[r2SCAN] Mg6PtAg5 (Cmmm), (010) surface: specific surface energy = 0.94 J/m2
[r2SCAN+rVV10] orthorhombic Ca₃Bi₂O (Pbam): formation enthalpy = -1.61 eV/atom
[r2SCAN] trigonal Ti₃TaAl₂C₂ (P3m1): average volume per atom = 13.9 Å^3/atom
[LDA] hexagonal Ni₂Si₃ (P6₃/mmc): density = 5.37 g/cm^3, decomposition energy (negative if stable) = 14 meV per atom, N(EF) = 0.27 per eV per atom
[HSE06] rhombohedral PbZnF₆ (R3̄): calculated VBM–CBM gap = 4.13 eV
[r2SCAN] cubic Ta₃Pd (Pm3̄n), (211) slab: specific surface energy = 2.64 J/m2
[rev-vdW-DF2] rhombohedral TlTbSe₂ (R3̄m): formation enthalpy = -1.40 eV/atom
[r2SCAN+rVV10] rock salt SnAs (remark: with most of the surface rearranged): elongation of the Wulff polyhedron = 1, flatness of the equilibrium crystal habit = 1, Wulff area fraction of the main facet family = 68 %, average surface energy γ_avg of the Wulff particle = 0.535 J/m2, energy of formation for a particle 5 nanometres in size = 0.013 eV/atom, sphericity (Wulff construction) = 0.92
[r2SCAN] tetragonal YHf₄N₄ (I4/m): average volume per atom = 13.5 Å^3/atom
[B3LYP] triclinic InGa₃Al₈P₁₂ (P1): magnetization M = 0.00 μB/atom
[r2SCAN] hexagonal ScAl₃ (P6₃/mmc): formation enthalpy = -0.43 eV/atom [measured: ScAl3 (L12 ordered cubic, Pm-3m): formation enthalpy -174 kJ/mol (300 K)]
[r2SCAN] CoAl6 (C2/c): formation enthalpy = -0.17 eV/atom